Relaxed structures from a DFT study of interstitial N in La2O3 (Ia-3)

They can include metastable forms and reference structures, such as a clean host or a free molecule. Learned potentials proposed many of the starting structures, and made any amorphous part.

A periodic cell (La32NO48, net moment 1 μB), relaxed in HSE06 with forces of up to 0.46 eV/Å left:
81
Lattice="0 0 -11.3787 0 11.3787 0 11.3787 0 0" pbc="T T T"
La 8.479 2.446 -11.362
La 2.812 3.149 -11.374
La 8.503 8.165 -11.369
La 11.357 11.322 -11.374
La 11.356 5.69 -11.342
O 4.094 1.41 -10.243
O 7.245 4.175 -10.22
O 1.561 7.13 -10.197
O 9.773 9.873 -10.201
O 10.196 1.541 -9.915
O 1.132 4.077 -9.907
O 6.825 7.205 -9.925
O 4.518 9.721 -9.946
O 7.138 1.102 -9.812
O 4.204 4.483 -9.803
O 9.889 6.838 -9.763
O 1.454 10.154 -9.809
La 5.691 2.801 -8.895
La 11.369 8.491 -8.851
La 3.186 11.304 -8.571
La 8.195 5.635 -8.532
La 2.501 5.662 -8.536
La 8.852 11.34 -8.537
La 11.375 2.803 -8.211
La 5.686 8.475 -8.21
O 1.479 1.107 -7.343
O 4.22 6.814 -7.271
O 7.161 10.152 -7.282
O 4.622 1.472 -7.224
O 6.848 4.057 -7.159
O 9.917 4.477 -7.244
O 1.145 7.221 -7.127
O 10.235 9.779 -7.146
O 1.603 4.182 -6.908
O 7.292 7.114 -6.876
O 4.102 9.85 -6.865
O 9.8 1.408 -6.846
La 2.97 2.498 -5.85
La 8.526 3.131 -5.675
La 5.709 5.662 -5.684
La 2.839 8.153 -5.686
La 8.54 8.809 -5.696
La 5.692 11.296 -5.698
La 11.367 11.311 -5.747
La 0.027 5.582 -5.643
O 4.21 4.189 -4.604
O 7.263 1.4 -4.53
O 9.808 7.105 -4.536
O 1.589 9.927 -4.513
N 1.094 1.725 -4.307
O 4.21 1.096 -4.151
O 10.146 4.071 -4.171
O 4.504 7.22 -4.227
O 6.853 9.709 -4.233
O 7.155 4.487 -4.099
O 1.458 6.811 -4.099
O 9.917 10.175 -4.131
O 1.617 2.908 -3.939
La 5.676 2.79 -3.207
La 11.373 8.498 -3.184
La 3.142 5.57 -2.88
La 8.836 5.678 -2.847
La 2.533 11.334 -2.809
La 8.187 11.319 -2.848
La 5.659 8.465 -2.521
La 11.25 2.886 -2.35
O 7.118 6.815 -1.585
O 4.189 10.18 -1.612
O 9.846 1.079 -1.532
O 6.816 1.52 -1.473
O 4.498 4.041 -1.487
O 1.435 4.575 -1.469
O 10.19 7.274 -1.458
O 1.164 9.76 -1.473
O 1.544 1.421 -1.155
O 4.07 7.08 -1.187
O 7.241 9.862 -1.167
O 9.72 4.231 -1.102
La 5.662 5.637 -0.017
La 2.823 8.798 -0.014
La 5.672 11.327 -0.014

A periodic cell (La32NO48, charge +2, net moment 1 μB), relaxed in DD-RSH-CAM with forces of up to 0.19 eV/Å left:
81
Lattice="0 0 -11.3787 0 11.3787 0 11.3787 0 0" pbc="T T T"
La 8.486 2.496 -11.372
La 2.906 3.219 -11.353
La 8.523 8.238 -11.368
La 2.852 8.861 -11.376
La 11.365 11.332 -11.351
La 0.017 5.77 -11.335
O 4.111 1.477 -10.22
O 7.271 4.237 -10.226
O 1.581 7.179 -10.207
O 9.815 9.9 -10.227
O 10.22 1.589 -9.969
O 1.164 4.125 -9.932
O 6.859 7.278 -9.932
O 4.519 9.811 -9.94
O 7.133 1.169 -9.847
O 4.241 4.541 -9.814
O 9.921 6.876 -9.78
O 1.462 10.215 -9.79
La 5.699 2.849 -8.902
La 0.004 8.549 -8.873
La 3.176 0.002 -8.552
La 2.546 5.711 -8.559
La 8.205 5.699 -8.551
La 8.805 11.354 -8.597
La 11.365 2.843 -8.235
La 5.681 8.536 -8.22
O 4.238 6.864 -7.252
O 7.132 10.195 -7.263
O 1.45 1.192 -7.24
O 4.547 1.598 -7.183
O 6.852 4.084 -7.166
O 9.912 4.514 -7.24
O 1.175 7.287 -7.152
O 10.195 9.783 -7.155
O 9.688 1.415 -7.028
O 1.62 4.271 -6.911
O 7.276 7.149 -6.879
O 4.1 9.924 -6.878
La 2.957 2.6 -5.818
La 8.456 3.088 -5.82
La 0.078 5.773 -5.799
La 11.275 11.316 -5.805
La 5.725 5.722 -5.695
La 2.875 8.229 -5.693
La 8.498 8.847 -5.698
La 5.669 11.354 -5.7
N 11.061 2.317 -4.661
O 7.229 1.449 -4.568
O 4.17 4.252 -4.564
O 10.782 3.599 -4.485
O 9.802 7.05 -4.514
O 1.56 10.012 -4.532
O 0.944 2.035 -4.325
O 4.54 7.286 -4.234
O 6.847 9.797 -4.237
O 4.117 1.213 -4.147
O 7.293 4.478 -4.14
O 1.473 6.882 -4.143
O 9.903 10.184 -4.15
La 5.698 2.85 -3.206
La 0 8.542 -3.194
La 8.204 0.008 -2.864
La 3.196 5.702 -2.858
La 8.793 5.789 -2.773
La 2.552 11.324 -2.806
La 5.686 8.553 -2.524
La 0.024 2.874 -2.124
O 7.163 6.868 -1.614
O 4.198 10.232 -1.631
O 9.904 1.147 -1.528
O 6.842 1.577 -1.5
O 4.551 4.133 -1.488
O 1.493 4.588 -1.504
O 10.188 7.311 -1.46
O 1.187 9.786 -1.478
O 1.604 1.463 -1.174
O 9.784 4.268 -1.194
O 4.118 7.165 -1.18
O 7.259 9.93 -1.181
La 5.674 0.012 -0.025
La 5.692 5.707 -0.003

A periodic cell (La32NO48, charge +2, atomic moments summing to 0.8 μB), relaxed in r2SCAN with forces of up to 0.43 eV/Å left:
81
Lattice="0 0 -11.3787 0 11.3787 0 11.3787 0 0" pbc="T T T"
La 2.82 3.157 -11.369
La 5.66 5.705 -11.363
La 8.517 8.212 -11.375
O 4.16 1.472 -10.236
O 7.23 4.248 -10.214
O 1.549 7.264 -10.167
O 9.822 9.928 -10.19
O 10.047 1.68 -9.962
O 1.117 4.146 -9.932
O 6.847 7.272 -9.903
O 4.531 9.762 -9.919
O 7.098 1.159 -9.787
O 4.188 4.536 -9.794
O 9.89 6.829 -9.78
O 1.367 10.431 -9.364
N 1.078 0.361 -9.078
La 5.697 2.897 -8.872
La 11.257 8.429 -8.769
La 8.817 0.012 -8.534
La 2.491 5.683 -8.529
La 8.181 5.677 -8.53
La 3.572 11.36 -8.506
La 11.258 2.914 -8.302
La 5.717 8.47 -8.17
O 1.197 0.609 -7.755
O 9.908 4.53 -7.294
O 4.204 6.826 -7.257
O 7.131 10.216 -7.259
O 4.513 1.607 -7.106
O 6.84 4.106 -7.14
O 1.124 7.215 -7.123
O 10.163 9.766 -7.111
O 9.817 1.465 -6.863
O 1.556 4.086 -6.9
O 7.264 7.132 -6.835
O 4.176 9.888 -6.784
La 8.518 3.162 -5.682
La 11.377 5.647 -5.657
La 5.68 5.686 -5.673
La 2.831 8.194 -5.675
La 8.509 8.82 -5.664
La 2.905 2.581 -5.604
La 11.274 11.313 -5.606
La 5.732 11.36 -5.609
O 7.29 1.455 -4.505
O 4.066 4.215 -4.517
O 9.809 7.136 -4.521
O 1.553 9.911 -4.506
O 1.164 1.586 -4.321
O 10.188 4.098 -4.229
O 4.511 7.265 -4.214
O 6.86 9.786 -4.199
O 4.226 1.181 -4.069
O 7.128 4.523 -4.097
O 1.453 6.837 -4.089
O 9.915 10.2 -4.084
La 5.693 2.855 -3.134
La 11.375 8.506 -3.14
La 3.152 5.692 -2.824
La 8.832 5.697 -2.842
La 2.5 11.377 -2.838
La 8.207 11.373 -2.83
La 11.369 2.879 -2.542
La 5.685 8.524 -2.524
O 9.911 1.186 -1.605
O 1.45 4.532 -1.583
O 7.121 6.854 -1.57
O 4.21 10.2 -1.592
O 6.838 1.568 -1.478
O 10.189 7.285 -1.456
O 4.51 4.112 -1.445
O 1.145 9.811 -1.372
O 1.543 1.467 -1.188
O 9.798 4.251 -1.177
O 7.281 9.917 -1.161
O 4.05 7.178 -1.139
La 11.265 0.093 -0.06
La 5.718 0.01 -0.047
La 8.471 2.581 -0.03
La 11.369 5.717 -0.024
La 2.873 8.831 -0.041
